Computed values

r2SCAN meta-GGA run on ZnCd7Hg16Mg8S32 [I-42m], (114) facet finished: E_surf = 0.36 J m-2
RPBE run on ZnCo2Si [P4/mmm], (102) facet finished: ΔE_H (RPBE) = -0.50 eV, E_ads of OH (RPBE) = -0.13 eV, RPBE adsorption energy of H relative to that of OH = -0.37 eV
r2SCAN meta-GGA run on Sn2Al2Ag2Se7 [P1], non-spin-polarized finished: V/N = 28.4 Å³ per atom
r2SCAN+rVV10 run on In4AsSe3 [I4/mmm] finished: total magnetic moment per atom = 0.00 Bohr magnetons per atom
a search for surface states (r2SCAN) run on Cu2BaO2 [I4_1/amd] finished: surface band gap (semilocal DFT) = 1.32 eV
r2SCAN meta-GGA run on Sn2InNi2Co2Sc [P-4m2], (112) facet, slab: large finished: E_ads(H) from r2SCAN = -0.64 eV, E_ads(S) from r2SCAN = -2.17 eV, hydrogen adsorption energy minus sulfur adsorption energy with the r2SCAN meta-GGA functional = 1.52 eV
HSEsol run on zinc-blende mercuric sulfide finished: calculated electronic band gap = 0.30 eV [expt.: HgS (F-43m): optical gap 0.54 eV (film, absorption edge from transmission and reflection)]
r2SCAN meta-GGA run on ZrCuCsSe3 [Cmcm] finished: shear modulus μ = 24 GPa, Young's modulus of elasticity = 59 GPa
r2SCAN meta-GGA run on Zn2SrAs2 [P-3m1], (0001) facet finished: E_surf = 0.51 J m-2
G0W0@r2SCAN (with r2SCAN's spin-orbit coupling added) run on In2CdGeN4 [I-42m] finished: calculated min. direct gap (G0W0, incl. SOC) = 1.04 eV, calculated G0W0+SOC direct–fundamental gap difference = 0.00 eV
HSE06 hybrid DFT run on HfGeTe4 [Cmc2_1] finished: calculated smallest direct gap = 0.76 eV
RPA, on RPBE's structures run on Zr5BSb3 [P6_3/mcm], (10-10) facet finished: RPA adsorption energy of CO = -1.60 eV